DFT results

Ca1 In2 Ir2 [I4/mmm, no. 139] by r2SCAN → lattice constant a 4.419 Å, lattice constant c 11.13 Å, density 9.995 g/cm³, mean distance to the nearest neighbour 2.721 Å, shortest distance from Ir to its first shell of neighbours 2.412 Å, longest distance from Ir to its first shell of neighbours 2.714 Å
Y2ScAlN4 [Cmmm] by LDA → theoretical smallest direct gap 0.260 eV
Hf5N4 [R-3m] by PBEsol → density of states within about 0.2 eV of the Fermi level 0.464 states/eV per atom
Mn4 Nb5 Rh1 [P4/mmm, no. 123] by PBEsol → density of states within about 0.2 eV of the Fermi level 0.737 states/eV per atom
La6HfNbBi10 [P-31m] by r2SCAN → density of states within about 0.4 eV of the Fermi level 0.436 states/eV per atom
Co2 W1 [C2/m, no. 12] by r2SCAN+rVV10 → formation energy 0.21 eV per atom
Cu1 In3 Mn2 [P4/mmm, no. 123] by SOGGA → magnetic moment 1.00 μB per atom
C1 Cr1 Fe2 Sn1 [P4/mmm, no. 123], +2% (001) biaxial strain by r2SCAN → density of states within about 0.2 eV of the Fermi level 0.689 states/eV per atom, spin polarisation near the Fermi level -18.20 %, largest spin moment on one atom 2.329 μB
Ba1 Mn1 P2 V1 [C2, no. 5] by MACE-MPA-0 (machine-learned potential) → shear modulus (Hill average) 37.83 GPa, Young's modulus (Hill average) 95.48 GPa, highest zone-centre vibration of the computed cell 322.2 cm⁻¹, energy relative to the I-4m2 order 7.062 meV/atom, Poisson's ratio (Hill average) 0.262, longitudinal speed of sound in a polycrystal 4.790 km/s
Fe1 Mn2 Pt3 [P3m1, no. 156] by r2SCAN (remark: not the ground state) → magnetic moment 1.93 μB per atom
Cd3Se2S [Pm] by PBEsol → theoretical smallest direct gap 0.614 eV
Ca1 F6 Mn1 Zn1 [P312, no. 149] by HSE06 → theoretical band gap 4.80 eV
Cd5 Hg2 S7 [I-4m2, no. 119] by HLE17 → theoretical band gap 1.47 eV
Be1 Cu2 Ge1 S4 [Fmm2, no. 42] by HSE06 → onset of strong absorption (10 per μm) 3.311 eV, reflectance at 589 nm 20.50 %, refractive index at 589 nm 2.652, extinction coefficient at 589 nm 0.081, refractive index at 193 nm 2.785, extinction coefficient at 193 nm 1.397
Ni1 Pt4 [I4/mmm, no. 139] by HSE06 (remark: doubtful) → spin polarisation near the Fermi level -53.98 %
Ag3 N1 O4 [P-43m, no. 215] by MACE-MPA-0 (machine-learned potential) → bulk modulus 67 GPa
Au2 F8 Sn1 [P-1, no. 2] by rev-vdW-DF2 → volume 14.9 Å³ per atom
As2 Ge1 Te4 [R-3m, no. 166], biaxially strained by +1% in the (0001) plane, cell otherwise fixed by HLE17 → theoretical band gap 0.47 eV
As1 In6 P4 Sb1 [C222, no. 21] by PET-OMAD-S (machine-learned potential) → shear modulus (Hill average) 26.12 GPa, Young's modulus (Hill average) 68.04 GPa, Poisson's ratio (Hill average) 0.303, Vickers hardness (empirical estimate) 3.944 GPa, longitudinal speed of sound in a polycrystal 4.242 km/s, transverse speed of sound in a polycrystal 2.257 km/s
Au6InSb [I4/mmm] by WC → volume 18.9 Å³ per atom
Cd8 Ge1 [I4/mmm, no. 139] by HSE06 → formation energy 0.06 eV per atom
Al2 Mg1 P2 [P63/mmc, no. 194] by PBEsol (remark: without LO-TO splitting) → highest zone-center phonon 449 cm⁻¹
Fe2ZrGe2 [I4/mmm] by PBEsol → theoretical band gap 0.00 eV
Al1 Cd2 Cl4 Tl1 [Cm, no. 8] by PBEsol → volume 28.3 Å³ per atom
LiYbCu2P2 [P-3m1] by PBEsol → elastic constant C44 52.02 GPa, Poisson's ratio (Hill average) 0.245, longitudinal speed of sound in a polycrystal 4.981 km/s, transverse speed of sound in a polycrystal 2.893 km/s, elastic Debye temperature 394.2 K
Ba2 Cd1 H6 [I4/mmm, no. 139] by TPSSh → theoretical band gap 2.09 eV
CdPbCl6 [R-3] by PBEsol → elastic constant C33 47.66 GPa, elastic constant C44 16.59 GPa, Poisson's ratio (Hill average) 0.269, longitudinal speed of sound in a polycrystal 3.021 km/s, transverse speed of sound in a polycrystal 1.697 km/s, elastic Debye temperature 191.4 K
rock salt cadmium oxide by SevenNet-l3i5 (machine-learned potential) → volume 13.7 Å³ per atom; vs observed: volume = 12.94 Å³/atom (diffraction)
As2 Ce1 Co1 Ni1 [P4/nmm, no. 129] by rMS-RPBEl → density of states within about 0.2 eV of the Fermi level 0.631 states/eV per atom
Lu2 Si2 Zn1 [Immm, no. 71] by r2SCAN+SOC → volume 18.7 Å³ per atom
Cd3 Mg5 S4 Se4 [P3m1, no. 156] by r2SCAN → electron effective mass 0.23 electron masses
C2 Ge1 Si7 [Imm2, no. 44], under +2.25% shear between [010] and [001] by HSE06 → theoretical band gap 0.00 eV